Calculated properties

BaCu2Sb2 (I4/mmm) was studied in r²SCAN+rVV10, where its net magnetization equals 0.0 μ_B/atom.

Within optB86b-vdW, InSnSeCl (Pmn2_1) is found to have a density ρ of 5.24 g/cm3.

Within r²SCAN, 1H-CaAlSi (P-6m2) is found to have a lowest plasma energy ħω_p over all polarisations of 3.56 eV, a flat-surface solar absorptance of 55 %, a quasi-static Q_LSPR (−ε1/ε2) at 555 nm of 0.00, a reflectance at 555 nm of 41 %, a daylight transmittance at a film thickness of 10 nm of 43 % and a variation of reflectance R with polarisation at 555 nm of 11 points.

Within r²SCAN+rVV10, orthorhombic BaF2 (Pnma) is found to have a volume per atom of 18 Å3/atom. In experiments on BaF2 (Fm-3m), the volume is 19.86 Å³/atom (diffraction).

Sr2MgO2F2 (I4/mmm) was studied in r²SCAN, where its density ρ equals 4.65 g/cm3 and its energy above the convex hull of competing phases equals 121 meV per atom.

Rb2GeCl6 (Fm-3m) was studied in r²SCAN+rVV10, where its maximum phonon frequency ω_max at the Gamma point (no NAC) equals 313 cm^-1, its wavenumber of the most intense Raman band in the 120–400 cm⁻¹ region equals 313 cm^-1, its Raman scattering efficiency of the strongest peak in the 120–400 cm⁻¹ range equals 434.6 10⁻⁹ per cm and steradian, its differential Raman cross-section per unit volume summed over all non-LO lines between 120 and 400 cm⁻¹ equals 662.2 10⁻⁹ per cm and steradian and its Raman area ratio A_peak/A_total (strongest peak within 120–400 cm⁻¹ over full spectrum) equals 65 %.

Within r²SCAN+rVV10, LiPdPt2B (P-62m) is found to have a degree of current spin polarization (negative when minority-spin dominated) of 0.0 %, a r.m.s. velocity on the Fermi surface of 6.72 10⁵ m/s, a lowest intraband plasma frequency over all polarization directions of 3.63 eV, a ρλ product of 13.5 10⁻¹⁶ Ω m², a ρλ along the best axis of 6.8 10⁻¹⁶ Ω m² and a (ρλ)_max (worst axis) of 26.6 10⁻¹⁶ Ω m².

Li2ZnO2 (P4_2/nmc) was studied in HSE06, where its calculated Eg^dir equals 4.25 eV, its density ρ equals 3.83 g/cm3 and its energy above the convex hull of competing phases equals 40 meV per atom.

InGaS3 (R3m) was studied in HSE06, where its calculated Eg^dir equals 2.04 eV. In experiments on InGaS3 (P61), the band gap is 2.73 eV (imaging spectroscopic ellipsometry).

Within r²SCAN, SrTiSi2O7·3H2O (P1) is found to have a volume per atom of 10 Å3/atom.

HgGaBSe4 (I-4) (gap: G0W0, wavelength: 589, thickness: 500) was studied in r²SCAN+rVV10 with independent particles and G0W0's gap, at long wavelengths, where its zero-frequency IPA refractive index n(0) equals 2.69 and its IPA birefringence Δn(0) in the static limit equals 0.029.

Within r²SCAN+rVV10, NiSeO4 (Cmcm) is found to have a volume per atom of 11 Å3/atom. As measured, NiSeO4 (Cmcm) has a volume of 11.58 Å³/atom (diffraction).